First-principles data

In7P6As in Imm2, Ge substituting for P (site 3 of 3), 1 in 12 by HSE06 → computed energy gap between occupied and unoccupied states 0.000 eV
tetragonal Ta₂VRh in P4₂/mmc by r2SCAN+SOC → DOS within ~0.4 eV of E_F 0.801 states/eV per atom
monoclinic Y₂AuZn₅ in P2₁/m, Al-on-Zn substitution (6-fold site), 1 out of 20 by PBEsol → DOS within ~0.4 eV of E_F 0.537 states/eV per atom
trigonal Pt₇Cu₂ in P-31m by LDA → DOS within ~0.4 eV of E_F 1.119 states/eV per atom
Ta8NiPt3 in P422 by EAM (force field) → transverse wave speed c_T in a polycrystalline solid 1.806 km/s, Θ_D (elastic) 234.6 K
cubic Sn₆SiO₈ in F-43m, Mn-on-Sn substitution, 16.7% Mn substitution by AM05+U → total magnetic moment per cell 5 μB, maximum local spin moment 4.586 μB
trigonal Hf₆VSb₂ in P31m, neutral Hf vacancy (14-fold site), relative to the pure elements, supercell of 27 atoms by vdW-DF2 (remark: doubtful: it includes the strain energy of another functional's geometry) → formation energy 0.0 eV
Li2PtH6 in Fm-3m, (111) surface, 11.4 Å film by optB88-vdW → computed lowest direct bandgap 3.650 eV
α-Zr₂N₂S(11-20), 7.2 Å thick film by LDA → computed E_gap 0.8 eV; vs experimental value: Zr2N2S (P63/mmc): optical gap = 2.9 eV (film, nanostructure, 99 nm, ellipsometry)
vacancy-ordered double perovskite Rb2HfCl6 in Fm-3m, Sc substituting for Hf, 1 in 4 by r2SCAN (remark: doubtful) → total magnetic moment per cell 0.500 μB, maximum local spin moment 0.054 μB
AgSn5 in Cmmm by r2SCAN → average volume per atom 26 Å3/atom
trigonal BeZn₂SeTe₂(11-20) in P3m1, 6.1 Å thick film by HSE06 → ionization energy 6.0 eV
tetragonal LiSrP in P4/nmm, neutral Sr vacancy, relative to the pure elements, supercell of 24 atoms by r2SCAN → formation energy 4.1 eV
hexagonal FeAl₆Ge₂ in P-62m by PET-OMat-S (machine-learned potential) → frequency of the lowest Γ-point optical mode (negative values denote imaginary frequencies) 68.40 1/cm
Sb3O4Cl in P2/c, neutral Sb vacancy (3-fold site), 32-atom cell by DD-RSH-CAM (remark: doubtful) → computed largest E_g near the Fermi energy 2.049 eV
tetragonal Ba₂Ca₂P₂O in I4/mmm by optB88-vdW → G_Hill 35.70 GPa, VRH-averaged elastic modulus E 87.53 GPa, elastic tensor component C11 115.0 GPa, elastic tensor component C12 32.26 GPa, elastic tensor component C13 22.87 GPa, elastic tensor component C33 96.09 GPa
monoclinic Ba₂HgO₂Br₂(0 1 0) in C2/m, 4.2 Å thick film by HSE06 → computed lowest direct bandgap 4.894 eV
CoPdP in P4/nmm, (100) surface, 3.6 Å film by LDA (remark: doubtful) → DOS within ~0.2 eV of E_F 0.713 states/eV per atom
Cu5Si in P-62m by HISS → DOS within ~0.4 eV of E_F 0.237 states/eV per atom
Fe2CoPt3 in Cmmm, (010) surface, 17.0 Å film by PBEsol → surface energy per unit area 2.5 J m-2
monoclinic IrPS₃Se in C2/m by HSE06+D3 → lattice parameter a 11.33 angstrom, lattice parameter b 7.406 angstrom, unit-cell edge length c 6.044 angstrom, crystallographic density D_x 5.229 g/cm3, nearest-neighbor distance averaged over all atoms 2.131 angstrom, conventional-cell β 93.74 °
hexagonal CaCuSn(10-10) in P-62m, 19.1 Å thick film by r2SCAN → nearest-neighbor distance averaged over all atoms 2.825 angstrom, vertical distance between the film's topmost and bottommost nuclei 17.92 angstrom, shortest interatomic distance 2.681 angstrom
hexagonal Ti₄AlSiC₂ in P-6m2, neutral C self-interstitial, 32-atom simulation cell by mBEEF → DOS within ~0.4 eV of E_F 0.417 states/eV per atom
HgZn4S3Te2 in Cm, (010) surface, 8.1 Å film by PBEsol → ionization energy 5.6 eV
trigonal TlCdCrCl₆(11-20) in P312, 6.5 Å thick film by PBEsol → electron affinity 5.5 eV
hexagonal Ca₃Mg₄(10-10) in P6₃/m, 8.1 Å thick film by AM05 → electron work function 1.8 eV
cubic Ba₂MoCrO₆ in Fm-3m, Sc-on-Mo substitution, 1 out of 4 by PBEsol+DMFT → max. long-lived d moment (PM state) 2.834 μB, maximum equal-time d-shell moment 3.012 μB
kesterite-type Cu₂ZnGeS₄, Be-on-Zn substitution, 1 out of 4 by r2SCAN → lattice parameter a 5.283 angstrom, unit-cell edge length c 10.42 angstrom, mean distance between the dopant and its 4 nearest neighbours 2.146 angstrom, change in average atomic volume -1.894 %
NbMo11Al4 in Amm2 by HSE06 → DOS within ~0.4 eV of E_F 0.326 states/eV per atom
ZrTiSe₂Te₂, As-on-Te substitution (site 4 of 4) in a sheet, 1 out of 12 by PET-OMAD-S (machine-learned potential) → substitution energy 1.0 eV
cubic Sc₆MgZnO₂ in Fm-3m by MS0 → average volume per atom 17 Å3/atom
orthorhombic Ta₂NbWSe₈ in Pmm2, N-on-Se substitution (next to 1 Ta and 2 W), 1 out of 16 by rev-vdW-DF2 → DOS within ~0.4 eV of E_F 0.554 states/eV per atom